First-principles data

With PBEsol, we obtain for titanium dioxide in P6₄22, hexagonal (ε_biax = -1% in the (0001) plane) a mean atomic volume of 19.5 Å³ per atom. In experiments on unstrained TiO2 (P42/mnm), the volume is 10.41 Å³/atom (diffraction).
With Stillinger-Weber (force field), we obtain for Cd4HgSe5 in I-4m2 (+3% biaxial strain in the (100) plane) a mean atomic volume of 28.9 Å³ per atom.
With PET-OMAD-S (machine-learned potential), we obtain for ordered Hf₀.₂₅Ti₀.₇₅O₂ in Cmmm, orthorhombic (uniaxial strain ∥ [100]: +2%) a mean atomic volume of 11.0 Å³ per atom.
With r2SCAN, we obtain for Pb2TiRuO6 in I4/m (-1.6% uniaxial strain along [001]) a mean atomic volume of 12.2 Å³ per atom.
With SevenNet-0 (machine-learned potential), we obtain for Cu1 K1 N2 V1 in P4̄m2, tetragonal a mean atomic volume of 15.2 Å³ per atom.
Calculations on C1 Cs1 P1 Ti2 in P4mm, tetragonal with PBEsol yield a mean atomic volume of 23.8 Å³ per atom.
With SevenNet-0 (machine-learned potential), we obtain for C2 Co3 Ni1 in Pm, monoclinic (ε_biax = -2.4% in the (001) plane) a mean atomic volume of 9.2 Å³ per atom.
Calculations on ordered Sn₀.₅Si₀.₅O₂ in P2₁/c, monoclinic with PET-MAD-S 1.6+D3(BJ) (machine-learned potential) yield a mean atomic volume of 9.7 Å³ per atom.